Computed values

We ran MACE-MPA-0+D3(BJ) (machine-learned potential) on MgCdZnO3 in Cm and found that its bulk modulus is 110 GPa.

When LiInTe2 in P3m1 is calculated with PW91, the lowest optical phonon at the zone centre (negative if imaginary) is 28.74 cm⁻¹.

When alpha-BeCl2 in Ibam is calculated with GW (G0W0 from PBE), the computed band gap is 9.2 eV.

When ordered Si0.5Sn0.5 in Cm (+2% (001) biaxial strain) is calculated with PBEsol, the energy relative to the unstrained cell is 7.020 meV/atom and the mean in-plane stress, positive in tension is 2.051 GPa.

When Ag3Cu3Sn2 in Pmm2 (+1% (001) biaxial strain) is calculated with PBEsol (remark: doubtful), the energy relative to the unstrained cell is 0.947 meV/atom.

We ran MACE-MPA-0 (machine-learned potential) on ordered W0.5Mo0.5N in P3m1 (+0.75% strain applied along the [0001] axis) and found that its energy relative to the unstrained cell is 0.556 meV/atom and its uniaxial stress, positive in tension is 2.003 GPa.

Experimentally, unstrained Te (A8, P3121) has a density of 6.23 g/cm³ (X-ray). Experimentally, unstrained Te (hex, P3121) has a = 4.45 Å. We ran PBE on trigonal Te (+2% (0001) biaxial strain) and found that its lattice constant a is 4.607 Å, its lattice constant c is 5.883 Å, its density is 5.879 g/cm³, its mean distance to the nearest neighbour is 2.877 Å, its shortest distance from Te to its first shell of neighbours is 2.877 Å and its longest distance from Te to its first shell of neighbours is 2.877 Å.

We ran HSE06 on β-Y2Si2O7 in C2/m (+0.5% uniaxial strain along [001]) and found that its computed smallest direct gap is 6.548 eV.

We ran SCAN on RhPd in P4/mmm (-2.4% strain applied along the [110] axis) and found that its volume is 14 Å³ per atom.

When Ti6SeS5 in P-6m2 (+1.5% (0001) biaxial strain) is calculated with PW91, the density of states within about 0.4 eV of the Fermi level is 0.640 states/eV per atom.

When GaAlNP in R3m is calculated with PBEsol, the formation energy is -0.5 eV per atom.

When ordered Mo0.375W0.625N in C2/m is calculated with PET-OMat-S (machine-learned potential) (remark: doubtful: the cells may differ in a second way, such as a distortion that only some of them made, so their differences needn't come from the stated change), the volume is 10 Å³ per atom.

We ran rigid-ion Morse (force field) on ordered Mg0.5Zn0.5SnO3 in R3 (-0.75% (0001) biaxial strain) and found that its volume is 11 Å³ per atom.

We ran PBEsol on TiTaSi2 in Immm and found that its computed band gap is 0.0 eV.

We ran PBEsol on Pt2CoNi in P2/m and found that its mean distance from the Pt site to its 12 nearest neighbours is 2.642 Å.

When NbZrV2Si4 in Pmm2 is calculated with rev-vdW-DF2 (remark: doubtful: it includes the strain energy of another functional's geometry), the formation energy is -0.3 eV per atom.

We ran PBEsol on B2 FeRh (-1.5% (001) biaxial strain) and found that its density is 10.22 g/cm³, its mean distance to the nearest neighbour is 2.560 Å, its shortest distance from Rh to its first shell of neighbours is 2.560 Å, its longest distance from Rh to its first shell of neighbours is 2.560 Å and its strain normal to the (001) plane is 2.103 %.

When In2GaAlAs4 in R3m (on the lattice of In2GaAlP4) is calculated with PBE, the electron effective mass is 0.05 electron masses.

When ordered In0.5Ga0.25Al0.25O in P-3m1 is calculated with PBE, the formation energy is -1.8 eV per atom.

We ran PBEsol on NaAgCl2 in P4/mmm and found that its volume is 21 Å³ per atom.

We ran BLYP on SrSc2TiO6 in R32 (remark: doubtful) and found that its hole mass (harmonic mean over directions) is 1.760 m_e.

We ran rev-vdW-DF2 on ordered W0.75Mo0.25Te2 in P-6m2 (+1.2% strain applied along the [11-20] axis) and found that its volume is 26 Å³ per atom.

When HfSi4CGe4 in R3m (7.5 GPa) is calculated with r2SCAN, the change in volume is -7.622 %.

When Sr3TiCr2O9 in P-3m1 is calculated with PBE+U, the lattice constant a is 5.587 Å and the lattice constant c is 13.73 Å.

We ran PBE on La2NP in R-3m (-0.5% (0001) biaxial strain) and found that its lowest optical phonon at the zone centre (negative if imaginary) is -107.5 cm⁻¹.

When Cs2HgCl4 in P21 (+1.6% (010) biaxial strain) is calculated with GLLB-SC (remark: doubtful), the hole mass (harmonic mean over directions) is 1.651 m_e.

We ran EAM (force field) on FePtNi in P3m1 and found that its bulk modulus is 170 GPa.

When Hf4ZrO10 in C2/m (at 10 GPa) is calculated with GLLB-SC, the computed band gap is 6.7 eV.

We ran r2SCAN on SbNbO4 in Cmmm (12 GPa) (remark: without LO-TO splitting) and found that its highest zone-center phonon is 675 cm⁻¹.

Measurements on unstrained CsMn2P2 (I4/mmm) find a volume of 23.87 Å³/atom (diffraction). When CsMn2P2 in I4/mmm (+0.8% (001) biaxial strain) is calculated with MACE-MPA-0 (machine-learned potential), the volume is 22 Å³ per atom.

When PbSnGe2 in P-4m2 is calculated with PBEsol, the density is 6.539 g/cm³, the mean distance to the nearest neighbour is 2.675 Å, the lattice constant a is 4.385 Å, the lattice constant c is 6.221 Å and the mean distance from the Sn site to its 4 nearest neighbours is 2.662 Å.

When Sr4RhTaO8 in C2/m (sheared by +2.25% between the [100] and [010] axes) is calculated with PBEsol, the mean distance to the nearest neighbour is 2.112 Å, the shortest distance from Ta to its first shell of neighbours is 1.939 Å and the longest distance from Ta to its first shell of neighbours is 1.992 Å.